DFT results

formula & space group & case & functional & remark & result & expt. \\
\hline
Cu$_8$HfSc$_3$ & R3m, rhombohedral & in the Sc$_3$HfIr$_8$ lattice & PBE+rVV10L & - & calculated energy gap 0.00 eV & - \\
AlAsGaIn$_2$N$_3$ & Amm2, orthorhombic & - & LAK & doubtful: the cell isn't fully relaxed & volume 16.5 Å³/atom & - \\
AlCo$_2$Ni$_2$Si$_7$ & Fmm2, orthorhombic & - & PET-OMat-S (machine-learned potential) & without LO-TO splitting & highest optical phonon frequency at Γ 392 1/cm & - \\
Nb2Mn4FeCo & P1 & - & DFT-PBE & - & volume 13.1 Å³/atom & - \\
Cd$_3$Ga$_2$Pt$_3$ & Pm, monoclinic & - & SCAN & - & DOS near E$_F$ (about ±0.2 eV) 0.401 states/eV per atom & - \\
sodium nickel oxide (NaNiO$_2$) & P$\bar{1}$, triclinic & - & PBE+U & - & volume 10.4 Å³/atom & NaNiO2 (C2/m): volume 9.98 Å³/atom (diffraction) \\
AuCl & I4/mmm & - & r2SCAN+D3(BJ) & - & volume 21.2 Å³/atom & - \\
LaO$_6$Sc$_2$Y & P4/mmm, tetragonal & - & RPBE & - & CBM effective mass 0.80 m_0 & - \\
SSb$_4$Se$_2$Te$_3$ & Cm, monoclinic & +2% (001) biaxial strain & PET-OMAD-S+D3(BJ) (machine-learned potential) & - & elastic strain energy 3.373 meV/atom; mean in-plane stress σ$_∥$ (positive = tensile) 0.955 GPa & - \\
NbSeTe & - & sheet, ε$_{biax}$ = -1% in plane & DFT-r2SCAN & - & DOS near E$_F$ (about ±0.2 eV) 0.926 states/eV per atom; elastic strain energy 2.456 meV/atom; avg. in-plane σ$_{2D}$ (tension > 0) -1.068 N/m & - \\
HgPb$_2$SnTe$_4$ & P4/mmm, tetragonal & +3% (110) biaxial strain & DFT-PBEsol & - & lattice strain Δd/d$_0$ of the (110) planes -0.839 % & - \\
ZrGeO4 & Cmmm & on the lattice of TiGeO4 & DFT-PBE & - & mean nearest-neighbour (NN) spacing 1.890 Å; mean bond length between the Zr site and its 6 nearest neighbours 2.028 Å & - \\
MnNiC2O6 & R-3 & - & PET-OMat-S (machine-learned potential) & - & G$_{VRH}$ 52.97 GPa; polycrystalline Young's modulus (Hill) 136.8 GPa; elastic constant C$_{11}$ 226.1 GPa; elastic constant C$_{12}$ 80.62 GPa; elastic constant C$_{13}$ 69.53 GPa; elastic constant C$_{33}$ 131.4 GPa & - \\
ClILi$_2$ & R$\bar{3}$m, rhombohedral & - & DFT-PBE & - & E$_{form}$ -1.52 eV atom⁻¹ & - \\
CoNiSi & F-43m & - & DFT-PBE & doubtful & bulk modulus B 152 GPa & - \\
S$_4$SnZr & - & sheet, ε$_{biax}$ = +0.5% in plane & DFT-PBE & - & CBM effective mass 0.39 m_0 & - \\